Computed values

Li2ZnMnF6 (R-3, rhombohedral)
functional: r²SCAN
compression modulus: 80 GPa

gadolinium molybdate (Gd2Mo3O12) (C2/c, monoclinic)
functional: Boltzmann equation in r²SCAN+U
relative contribution of phonon coherences to the lattice thermal conductivity at 300 K (BTE, r2SCAN+U): 40.00 %
average phonon linewidth-to-frequency ratio at 300 K from the Boltzmann transport equation with r2SCAN+U: 4.50 %

Sr4BiNTe (P4/nmm, tetragonal), temperature: 600, bands: hse06, carriers: holes, doping: 19
functional: strained cells' stresses (r²SCAN+rVV10)
longitudinal modulus used as AMSET input: 73 GPa

AuPb3 (I-42m, tetragonal)
functional: r²SCAN
ω_log (r2SCAN): 4.4 meV
clean-limit London penetration depth (r2SCAN): 78 nm
clean-limit coherence length (r2SCAN): 62 nm
spread of SC gap Δ(k) over the FS, r2SCAN: 20 %
r2SCAN-calculated λ × mean-squared phonon energy: 40 meV²

CdZn3S4 (P-43m, cubic)
functional: r²SCAN
compression modulus: 73 GPa

YScSiO5 (C2/c, monoclinic), temperature: 300, mass of: Y, mass: 45.0
functional: Boltzmann equation in r²SCAN, with Y's mass set to 45
Tr(κph)/3 at T = 300 K from the phonon Boltzmann equation at the r2SCAN level, with one atomic species assigned a different mass: 4.74 W/m-K
phonon thermal conductivity κph in the highest-κ direction at 300 K, from the Boltzmann equation with r2SCAN and a modified mass for one element: 4.91 W/m-K
minimum over directions of the lattice thermal conductivity κl at 300 K from r2SCAN Boltzmann transport with mass substitution on one element: 4.61 W/m-K
κ_lat anisotropy ratio (max/min) at 300 K from the r2SCAN phonon BTE with mass substitution on a single element: 1.06
isotopically pure average lattice thermal conductivity at 300 K (r2SCAN, BTE, one element's mass changed): 4.74 W/m-K
mean phonon Γ/ω at 300 K (r2SCAN BTE, atomic mass of one species altered): 1.76 %

TmCuO2 (P3m1, trigonal)
functional: r²SCAN
volume per atom: 13 Å3/atom

cubic perovskite BaNbO3
functional: r²SCAN+rVV10
shear modulus G: 102 GPa
Young's modulus E: 259 GPa

Rh4Zn3Sn (P4/mmm, tetragonal)
functional: r²SCAN
formation energy from the elements: -0.5 eV atom⁻¹

InAlO3 (P63/mmc, hexagonal), temperature: 300, grain: 20
functional: PBEsol
c-axis lattice thermal conductivity at 300 K (BTE, PBEsol): 24.93 W/m-K

Ag2CO3 (P21/m)
functional: r²SCAN+rVV10
formation energy from the elements: -0.9 eV atom⁻¹
experimental value: formation enthalpy -505.8 kJ/mol (powder, 298 K, standard thermochemical value)

PbTi3O7 (P21/m, monoclinic)
functional: r²SCANh, of the electrons alone, at long wavelengths
n_max − n_min: 0.079
optical refractive index: 2.357

La4O4S3 (Amm2, orthorhombic)
functional: r²SCAN+rVV10
theoretical density: 5.45 g cm⁻³
formation energy ΔEcp relative to the most competing phases: 3 meV atom⁻¹
cohesive energy (E_coh): 6.60 eV atom⁻¹

BaSrZnP2 (Cmc21, orthorhombic), bands: hse06, direction: fastest, kelvin: 300, field: 100, length: 50, height: 0.38
functional: ensemble Monte Carlo (on r²SCAN's valleys corrected by HSE06, with an input set by hand)
remark: with an input chosen by hand
peak electron drift velocity: 1.57 10⁷ cm/s
E-field to attain 90% of max. electron velocity: 58 kV/cm
electron peak-velocity field: 78 kV/cm
electron velocity roll-off from the peak field Ep to 2E_p: 27 %
v_drift (electrons, F = 100 kV/cm): 1.48 10⁷ cm/s
average energy per electron in an electric field of 100 kV/cm: 0.386 eV

MnP-type tungsten monophosphide (Pnma, orthorhombic)
functional: PBEsol
magnetic moment per atom: 0.0 μB per atom

LiMgAlF6 (P321, trigonal)
functional: BSE on r²SCAN
F K-edge linear dichroism: 0.73 Mb
BSE core-exciton binding energy of the first F K-edge peak: 0.7 eV

Ni7ZnAs2 (I4/mmm)
functional: r²SCAN
shear modulus G: 61 GPa
Young's modulus E: 164 GPa

Ti5Al2Sn (Fmmm, orthorhombic)
functional: r²SCAN
volume per atom: 17 Å3/atom

MoO(PO4) (P4/n, tetragonal)
functional: r²SCAN+U+rVV10, with HSE06's ε∞
low-frequency dielectric constant: 8

CeNi (Cmcm, orthorhombic)
functional: r²SCAN
maximum local magnetic moment: 0.73 Bohr magnetons
saturation magnetization: 0.25 T
absolute value of the spin polarization at EF: 57 %
E(lowest non-FM order) − E(FM): 5 meV per magnetic atom

Sc4Ni3Al16 (P4/mmm, tetragonal)
functional: r²SCAN, for the best-conducting or the mean polarisation
remark: above a zero of ε1 at 0.55 eV that is too damped to count
lowest plasmon energy for the most conductive or the average polarisation: 15.88 eV

Sr2PrInSe5 (Cmc21, orthorhombic)
functional: HSE06 with spin-orbit coupling where it matters
remark: without spin-orbit coupling
me*: 0.26 m₀

HgGa2O4 (Fd-3m, cubic)
functional: r²SCAN
formation energy from the elements: -1.6 eV atom⁻¹

calcium squarate (CaC4O4) (I4/mcm, tetragonal)
functional: r²SCAN
formation energy from the elements: -1.2 eV atom⁻¹

Sr3Zn2Ga3 (Cmcm, orthorhombic)
functional: r²SCAN
formation energy from the elements: -0.4 eV atom⁻¹

Pd2InAl (Fm-3m), (331) surface
functional: r²SCAN
workfunction: 4.5 eV

Sc6RuTe2 (10-10) surface (P-62m, hexagonal)
functional: r²SCAN
workfunction: 3.1 eV

SrLa2Te4 (I-42d, tetragonal)
functional: a photodiode's simulation (drift-diffusion, with HSE06's gap and carriers and r²SCAN+rVV10's spectrum)
remark: for evenly absorbed light, since the calculation absorbs none
photodiode cut-off frequency: 2.92 GHz
saturation photocurrent density: 912.7 A/cm²

Zn2AsI (101) surface (I-42d, tetragonal)
functional: r²SCAN
specific surface energy: 0.3 J/m2

Mg2CdZnSe4 (I-42m, tetragonal)
functional: r²SCAN
magnetic moment per atom: 0.0 μB per atom

NaPrTe2 (Fd-3m, cubic)
functional: r²SCAN+rVV10 with the gap of HSE06, with independent particles
film k at 193 nm: 2.01
index of refraction of the film at 193 nm: 1.69

Ag2ZnSnTe3S (Cm, monoclinic)
functional: HSE06+D3
formation energy from the elements: -0.3 eV atom⁻¹